Simulation summary

| compound | space group | system | functional | volume per atom [A^3/atom] | lab value |
|---|---|---|---|---|---|
| Mo6WC7 | #8 | -1% equibiaxial strain in (100) | PET-OMat-S (machine-learned potential) | 10.3 | - |
| NbTaLi2O6 | #146 | +1% equibiaxial strain in (0001) | GGA-PBE | 11.0 | - |
| MgIn2Si2 | P4mm | - | GGA-PBEsol | 24.9 | - |
| zinc blende AlP | - | +1.6% equibiaxial strain in (001) | PBEsol+D3(BJ) | 20.3 | - |
| B2 FeCo | - | under 4.5 GPa | GGA-PBEsol | 10.9 | FeCo (Pm-3m) at ambient pressure: volume = 11.66 Å³/atom (diffraction) |
| Nb | #229 | - | GGA-PBE | 18.3 | volume = 18.07 Å³/atom (diffraction) |
| VMnCuF6 | #102 | - | r²SCAN | 12.4 | - |
| MoWV2Zr2 | #12 | - | r²SCAN | 17.4 | - |
| SnZrPbBaO6 | #216 | - | PET-OMAD-S (machine-learned potential) | 14.1 | - |
| cubic TiPbO3 | - | - | GGA-PBEsol | 12.1 | TiPbO3 (P4mm): volume = 12.68 Å³/atom (298 K, diffraction) |
| WNb2Zr3N6 | #65 | - | PET-OMat-S (machine-learned potential) | 11.4 | - |
| Al3As2PO12 | #5 | +1.6% [001] uniaxial strain | CHGNet 0.3.0 (machine-learned potential) | 14.9 | - |
| Mn2SeSO8 | #38 | -1% equibiaxial strain in (001) | CHGNet 0.3.0 (machine-learned potential) | 13.1 | - |
| HgCd2S3 | #119 | +2% equibiaxial strain in (001) | PET-OMat-S+D3(BJ) (machine-learned potential) | 25.6 | - |
| AlGaN2 | #156 | +0.75% [0001] uniaxial strain | PET-OMat-S (machine-learned potential) | 11.2 | - |
| PtScMgSi | #186 | -1.5% [1-100] uniaxial strain | PET-MAD-S 1.6 (machine-learned potential) | 17.4 | - |